DFT results

We ran DFT (PBEsol) on PdPtSi2 [P4mm, tetragonal] (+0.5% uniaxial strain along [100]) and found that its mean atomic volume is 14.2 Å^3/atom.

We ran HSE06+D3(BJ) on C8H32N4O16P4 [I-4, tetragonal] (at 1 GPa) and found that its mean atomic volume is 8.3 Å^3/atom.

We ran MS-B86bl on PbSe [Pm-3m] (at 4 GPa) and found that its mean atomic volume is 24.8 Å^3/atom. As measured, PbSe (Fm-3m) at ambient pressure has a volume of 28.67 Å³/atom (298 K, diffraction).

We ran r2SCAN meta-GGA on ordered Sr0.5Ca0.5SO4 [R-3, rhombohedral] (-0.8% uniaxial strain along [0001]) and found that its mean atomic volume is 12.8 Å^3/atom.

When SnPtS4 [P-4m2, tetragonal] is calculated with r2SCANh, the calculated band gap is 2.23 eV.

We ran HSE06 hybrid DFT on a two-dimensional structure of ScAlCl6 and found that its calculated band gap is 5.38 eV.

When Cs2Rb2HgSb2 [R-3m, rhombohedral] is calculated with DFT-LDA, the mean atomic volume is 46.4 Å^3/atom.

We ran DSH on PbNb2O2F8 [P-1] and found that its calculated minimum vertical band gap is 7.838 eV.